Calculated properties

When Bi2SiO5 (space group Cmc21) is calculated with G0W0 with spin-orbit coupling, the calculated band gap is 4.13 eV. We ran r2SCAN+U on KCrF3 (space group C2/m) and found that its density is 3.38 g/cm³ and its energy above competing phases is 43 meV/atom. When NaHfSe2 (space group R-3m) is calculated with derived from ABINIT (r2SCAN) and from the RPA on formation and cohesion (on r2SCAN's orbitals), the disagreement between the RPA's formation energy and the functional's is 0.041 eV per atom. We ran r2SCAN+rVV10 on MgHgPb2As4 (space group I-4) and found that its formation energy is -0.06 eV/atom. We ran DFT (r2SCAN) on orthorhombic Cu2GeSe3 (space group Imm2) and found that its bulk modulus is 68 GPa. When NaFeO2 (space group P41212) is calculated with r2SCAN+U, the volume is 13.9 Å³/atom. Measurements on NaFeO2 (Pna21) find a volume of 13.60 Å³/atom (diffraction). We ran r2SCANh on RbCu2S3 (space group Cmcm) and found that its calculated band gap is 0.00 eV. When MnF2 (space group Pbcn) is calculated with the RPA on the spins' coupling (on r2SCAN+U's orbitals), the lead of parallel spins by the RPA is -17 meV per magnetic atom and the coupling across one anion by the RPA is -2.1 meV. When tetragonal Fe2B is calculated with DFT (r2SCAN), the net magnetic moment is 1.55 μB/atom. When it is measured, the saturation moment per atom is 1.27 μB (extrapolated to 0 K). We ran DFT (r2SCAN) on Li3Rh2Sn3 (space group Pn-3m) and found that its formation energy is -0.49 eV/atom. When a Pt9In2Bi(1 1 2) slab (space group P4/mmm) is calculated with DFT (r2SCAN), the work function is 4.84 eV. We ran G₀W₀@r2SCAN on Ba3ZrNb2O9 (space group P63/mmc) (start: r²SCAN) and found that its least direct gap by G0W0 from r2SCAN is 1.61 eV and its excess of the least direct gap over the band gap by G0W0 from r2SCAN is 0.26 eV. When In2Nb3S6 (space group R32) is calculated with PBEsol+DMFT at 600 K with a fixed double counting, the magnetic ions' share of the states at the poorer edge of the gap by DMFT, taken as 0 if there is no gap or a wide band sets it is 0.00 %. We ran hybrid DFT (HSE06) on Cu3Ga3SiSe8 (space group P-4) and found that its calculated band gap is 1.98 eV. We ran DFT (r2SCAN) on Ti3N2 (space group R-3c) and found that its calculated band gap is 0.00 eV. We ran DFT (r2SCAN) on V6IrSi (space group Pm-3) and found that its bulk modulus is 230 GPa. When CoZn3 (space group P63/mmc) is calculated with DFT (r2SCAN), the bulk modulus is 118 GPa. When Be2Ge2As3P (space group C2) is calculated with hybrid DFT (HSE06), the calculated least direct gap is 1.71 eV and the calculated band gap with spin-orbit coupling is 1.24 eV. We ran DFT (r2SCAN) on Al2SiSe (space group I-42d) and found that its density is 2.85 g/cm³, its energy above competing phases is 71 meV/atom and its cohesive energy is 3.96 eV/atom. When a GdPdZn2(0 4 1) slab (space group Cmcm) is calculated with DFT (r2SCAN), the surface energy is 1.20 J/m2. When Co5Si3 (space group P63/mcm) is calculated with DFT (r2SCAN), the density is 7.20 g/cm³, the energy above competing phases is 47 meV/atom, the cohesive energy is 5.02 eV/atom and the states at Fermi level is 0.59 per eV per atom. When an orthorhombic MgGeN2(1 2 0) slab is calculated with r2SCAN+rVV10, the surface energy is 2.13 J/m2. We ran DFT (r2SCAN) on the (210) surface of Ti3Zn2N (space group P4132) and found that its surface energy is 2.19 J/m2. When TlNiP3O9 (space group R3) is calculated with r2SCAN+U, the bulk modulus is 45 GPa.